DFT results

Ti3NbC4 [Cmmm] by r2SCAN+rVV10 → incompressibility 280 GPa
Hf3Ta2Al3(10-10) slab [P63/mcm] by r²SCAN → surface energy per unit area 2.23 J/m2
In2AlP3 [I-4m2], aluminum-site cobalt (CoAl) by r2SCAN, against HSE06's band edges → EC − ED 1.96 eV, acceptor ionization energy 0.53 eV, min(ET − EV, EC − ET) for the deepest defect level 0.53 eV
Sr2CuO2Br [R-3m] by r²SCAN → self-trapped hole level depth 1.10 eV, self-trapping energy for holes 0.50 eV
Ra2Ti3Ta4O18 [P21/c] by r²SCAN → enthalpy of formation -3.28 eV per atom
NbMoNi6 [Pmm2] by r²SCAN → theoretical density 9.53 g/cm3, energy relative to competing phases -3 meV/atom, E_coh 5.17 eV per atom, density of states at the Fermi level 0.67 per eV per atom
barium monosilicide [Cmcm] by r2SCAN+rVV10 → E_surf for the lowest-energy termination of the most easily formed face 0.40 J/m2, work function of the most stable termination of the lowest-energy surface 1.77 eV
chalcopyrite zinc germanium diphosphide [I-42d] by r²SCAN → r2SCAN electronic dielectric constant 10.51 [experiment: electronic permittivity 10.07 (chalcopyrite)]
Sr3OTe2 [Pnma] by r²SCAN → shear modulus G 23 GPa, modulus of elasticity 57 GPa
SrHg2O2Cl2 [P21/c] by an optimally tuned hybrid (PBE-based, with a spin-orbit correction) → calculated smallest vertical gap minus fundamental gap at the optimally tuned hybrid level 0.04 eV
AgMgGaSe3(310) slab [C2221] by r2SCAN+rVV10 → VBM depth below vacuum 5.92 eV
SrLaMnSbO6 [P21] by r2SCAN+U → volume 13.3 A^3/atom
defect chalcopyrite zinc aluminum telluride(102) slab, atoms: as cut, against: ZnTe by r2SCAN+rVV10 → ionisation potential from a semi-local functional 5.39 eV, semi-local DFT electron affinity (EA) 3.32 eV
yttrium indate [Pnma] by HSE → calculated minimum direct band gap 4.28 eV, calculated Eg (with SOC) 4.28 eV [experiment: YInO3 (P63cm): band gap 3.8 eV (powder, diffuse reflectance edge)]
Ba2Y2O5 [C2/m], nitrogen interstitial (N_i) by the study of a defect (r2SCAN, against HSE06's band edges) → E_form (mid-gap Fermi level, growth conditions favoring the defect) 4.40 eV, interstitial E_f at EF = Eg/2 (elemental chemical potential) 3.37 eV
Ca2CuAg [Amm2] by r2SCAN+rVV10 → enthalpy of formation -0.16 eV per atom
Cu2InBSe4 [I-4] by GGA-PBEsol → incompressibility 78 GPa
Sr24Hf5SnO36(11-20) slab [P-3] by r²SCAN → VBM depth below vacuum 4.08 eV
NaCl-type gallium monotelluride by r²SCAN → minimum site-exchange energy of two unlike atoms 1.44 eV
silver orthosilicate [P42/n], silver-site strontium (SrAg) by the study of a defect in HSE06 (with r2SCAN+rVV10's lattice and size correction) → defect acceptor charge transition level (CTL) relative to EV from the HSE06 hybrid functional 1.63 eV, deepest defect level from the nearest band edge (HSE06) 0.26 eV, dopant donor level below the CBM (HSE06) 0.26 eV
Na3Mo2N5(121) slab [I41] by r²SCAN (remark: may be polar) → surface energy per unit area 0.94 J/m2
Sr2NbMoO6(111) slab [C2/m] by r2SCAN+rVV10 → work function Φ 3.19 eV
CoPd2Te2 [Ibam] by r2SCAN+rVV10 → elongation of the Wulff shape 1.01, flatness of the equilibrium crystal habit 1.74, proportion of the equilibrium particle surface occupied by the dominant facet type 41 %, weighted surface energy of the Wulff shape 0.905 J/m2, formation energy ΔEf for a 5 nm crystallite -0.107 eV per atom, sphericity (Wulff construction) 0.88
RbMg(CO3)F [P-62m] by r²SCAN → r2SCAN electronic dielectric constant 2.34